| formula | space group | functional | volume [Å3/atom] | observed |
|---|---|---|---|---|
| CuNb | P6_3/mmc | MACE-MPA-0 (machine-learned potential) | 16.8 | - |
| GaInSb2 | P3m1 | DFT (r2SCAN) | 32.0 | - |
| IrLaGe3 | I4mm | DFT (r2SCAN) | 20.0 | - |
| testibiopalladite (PdSbTe) | - | DFT-PBEsol | 23.2 | volume 23.27 Å³/atom (diffraction) |
| zinc-blende ZnSe | F-43m | rSCAN | 22.6 | volume 22.76 Å³/atom (diffraction) |
| Y3SeS2 | Immm | DFT-PBEsol | 21.2 | - |
| A-La2O3 | - | vdW-DF2 | 17.8 | La2O3 (Ia-3): volume 18.62 Å³/atom (diffraction) |
| Al2NiTi3Hf3 | Amm2 | SevenNet-0 (machine-learned potential) | 18.0 | - |
| ZrHfSr2O6 | I4/m | DFT-PBE | 14.0 | - |
| SnGaTe2 | P4/mmm | DFT (r2SCAN) | 29.0 | - |
| NbTa3Li2Na2O12 | R3 | DFT-PBEsol | 11.3 | - |
| CdSiSeTe2 | R3m | rev-vdW-DF2 | 26.2 | - |
| W3S4Se2 | Cm | PBE+D3(BJ) | 18.2 | - |
| InAl4ScN6 | Cm | DFT-PBE | 9.8 | - |
| Al2In2GaAs2Sb3 | Pm | DFT-PBEsol | 28.6 | - |
| ZrS2 | P2_1/c | MACE-MPA-0 (machine-learned potential) | 20.5 | - |